First-principles data

| Compound | Symmetry | Functional | Mean atomic volume [Å^3/atom] | expt. |
|---|---|---|---|---|
| β-gallium oxide | C2/m | r²SCAN | 10.6 | volume 10.44 Å³/atom (273 K, diffraction) |
| EuIrIn<sub>2</sub> | Cmcm | r²SCAN | 23.0 | - |
| Cu<sub>2</sub>SnSe<sub>2</sub>S | Cc | r²SCAN | 22.1 | - |
| CoAl<sub>6</sub>Pb<sub>2</sub> | P-62m | r²SCAN | 19.5 | - |
| Pd<sub>6</sub>SnSb | P4/mmm | r²SCAN | 16.1 | - |
| Hf3Ga2Sb | Pbcm | r²SCAN | 19.1 | - |
| Y<sub>4</sub>BiSe<sub>2</sub> | Cmcm | r2SCAN+rVV10 | 26.9 | - |
| Ru<sub>7</sub>B<sub>3</sub> | P6<sub>3</sub>mc | LDA | 11.0 | volume 11.37 Å³/atom (diffraction) |
| β-Zr<sub>2</sub>N<sub>2</sub>S | - | HSE06 | 14.4 | volume 14.47 Å³/atom (diffraction) |
| ScMg<sub>2</sub>Pt | Cmcm | r²SCAN | 20.0 | - |
| Mg4TeSe2S | R3m | vdW-DF3-opt2 | 21.1 | - |
| Ba24Nb15VO64 | R3m | r²SCAN | 17.3 | - |
| LiCaSb | Pnma | r²SCAN | 24.6 | - |
| YMg<sub>16</sub>Al<sub>12</sub> | I-43m | r²SCAN | 19.8 | - |
| half-Heusler HfCoBi | - | r2SCAN+rVV10 | 19.2 | - |
| Sr<sub>5</sub>PdNb<sub>36</sub>O<sub>96</sub> | Pm | r²SCAN | 13.0 | - |